cubic BaZrO<sub>3</sub> (Pm-3m, #221), starting from the Pm-3m structure | GGA-PBE (remark: doubtful: it includes the strain energy of another functional's geometry) | formation energy per atom -3.3 eV atom⁻¹ [experimental value: formation enthalpy -1779 kJ/mol (cubic perovskite, powder, 298.15 K, bomb calorimetry)]
rhombohedral Sn<sub>3</sub>Si<sub>4</sub>Ge<sub>7</sub> (R3m, #160), R3m ordered phase, 29% dissimilar pairs | GGA-PBEsol | average volume per atom 24 Å³/atom
tetragonal Tl<sub>6</sub>Sb<sub>5</sub>Bi (P-4m2, #115) | PET-OMAD-S (machine-learned potential) | formation energy per atom 0.2 eV atom⁻¹
rhombohedral TaNb<sub>2</sub>C<sub>3</sub> (R32, #155), +3% [0001] uniaxial strain, lateral dimensions fixed | PET-MAD-S 1.6 (machine-learned potential) (remark: without LO-TO splitting) | highest Γ-point phonon frequency 485 cm-1
monoclinic NiZnGa<sub>4</sub> (C2/m, #12) | LAK | computed band gap 0.0 eV
tetragonal MgCu (P4mm, #99) | GGA-PBEsol | formation energy per atom 0.0 eV atom⁻¹
rhombohedral TiRe<sub>3</sub>S<sub>4</sub>Te<sub>4</sub> (R3m, #160) | GGA-PBE (remark: doubtful: it includes the strain energy of another functional's geometry) | formation energy per atom -0.5 eV atom⁻¹
Ba2ZrPbO6 (I4/m), +0.8% biaxial strain in the (001) plane | r²SCAN | CBM effective mass 0.37 m_0